ZrRu2 (P63/mmc): theory against experiment

Lattice constant c. Calculations give 8.483 Å with DFT-PBEsol and 8.576 Å with DFT-r2SCAN. Measurements give 8.49 Å (C14), 8.507 Å (MgZn2 type (C14)), 8.509 Å (MgZn2 type (C14)) and 8.504 Å (C14).

Superconducting temperature. Calculations give 7.9 K with r2SCAN, by McMillan's formula, 7.6 K with DFT-r2SCAN and 8.3 K with r2SCAN, by Allen and Dynes formula. Experiment gives 1.84 K (C14) and 1.8 K (Laves).

Volume. Calculations give 16.2 Å³/atom with SCAN, 16.58 Å³/atom with DFT-PBE, 16.04 Å³/atom with DFT-PBEsol, 16.35 Å³/atom with DFT-r2SCAN, 16.05 Å³/atom with AM05, 16.56 Å³/atom with PET-OMat-S (machine-learned potential) and 16.75 Å³/atom with SevenNet-0 (machine-learned potential). In the lab it is 16.23 Å³/atom (diffraction).

Band gap. Calculations give 0.00 eV with SCAN, 0.00 eV with AM05, 0.00 eV with DFT-r2SCAN, 0.00 eV with DFT-HSE06, 0.00 eV with DFT-PBE and 0.00 eV with DFT-PBEsol. Experiment gives 0 eV (C14, a metal, no gap).

Lattice constant a. Calculations give 5.146 Å with DFT-r2SCAN and 5.115 Å with DFT-PBEsol. Measurements give 5.141 Å (MgZn2 type (C14)), 5.14 Å (C14) and 5.144 Å (C14).